Simulation summary

Calculations on In$_{3}$PAsSb(11$\bar{2}$0) [P3m1] (8.7-Å-thick slab) with DFT-PBEsol yield a mean distance to the nearest neighbour of 2.604 Å, a distance between the film's outermost nuclei of 7.672 Å and a shortest distance between two atoms of 2.517 Å. Calculations on a neutral vacant Zn site (site 1 of 2) in CdHg$_{2}$Zn$_{2}$Te$_{5}$ [Cm] (pure-element reservoirs, 30-atom supercell) with PET-OMat-S (machine-learned potential) yield a formation energy of 1.95 eV. With PET-OMat-S (machine-learned potential), we obtain for Ge3Si3N8 [Pm] a formation energy of -0.62 eV/atom. Calculations on ScRuGe [P$\bar{6}$2m] with PET-OMAD-S (machine-learned potential) yield a volume of 15.7 Å³/atom. Calculations on ZnAuGe$_{2}$(100) [Pmn2$_{1}$] (6.0-Å-thick slab) with PET-OMAD-S (machine-learned potential) yield a surface energy of 0.54 J/m2. With DFT-PBEsol, we obtain for a neutral vacant Se site (next to 3 Ga) in CuGa$_{5}$Se$_{8}$ [P$\bar{4}$2m] (cell size N$_{atoms}$ = 28) a calculated gap between filled and empty levels of 0.042 eV. Calculations on a sheet of Sc3Sb3SeS2Te6 with DFT-PBE (remark: doubtful) yield an ionization potential of 3.48 eV. With DFT-PBEsol, we obtain for W$_{3}$Mo$_{2}$(010) [Fmmm] (6.7-Å-thick slab) a work function of 4.92 eV. Calculations on a neutral vacant Al site (site 3 of 3) in GaAl$_{3}$As$_{4}$ [P1] (cell size N$_{atoms}$ = 32) with revTPSS yield a calculated widest gap near the Fermi level of 1.247 eV and a calculated gap between filled and empty levels of 0.000 eV. When undoped Ga0.25Al0.75As (alloy, F-43m) is measured, the band gap is 2.0 eV (300 K, indirect, Schottky barrier photoresponse). With MACE-MPA-0 (machine-learned potential), we obtain for a neutral Ge antisite on the Sn site (site 2 of 2) in SnGe$_{2}$N$_{4}$ [Pm] (pure-element reservoirs, 28-atom supercell) a formation energy of -1.23 eV. Calculations on a neutral vacant S site (site 3 of 4) in WMo$_{3}$S$_{8}$ [Pmm2] (pure-element reservoirs, 24-atom supercell) with rev-vdW-DF2 yield a formation energy of 3.36 eV. Calculations on a sheet of SnPtS2Se2 [P2/m] (2 layers) with DFT (LDA) yield an electron affinity of 5.02 eV. With MACE-MPA-0 (machine-learned potential), we obtain for Zr$_{2}$IrAuSn$_{2}$ [R3m] a bulk modulus of 113 GPa. Calculations on a 2D sheet of YCBr with rSCAN yield a density of states within about 0.4 eV of the Fermi level of 0.225 states/eV per atom. With optB88-vdW, we obtain for a sheet of NbSe2 [P63/mmc] (1 layer) a work function of 5.70 eV. Measurements on NbSe2 (P63/mmc) find a work function of 5.9 eV. With r²SCAN+rVV10+SOC, we obtain for PbSnSe$_{2}$Te [R3m] a density of states within about 0.2 eV of the Fermi level of 0.314 states/eV per atom.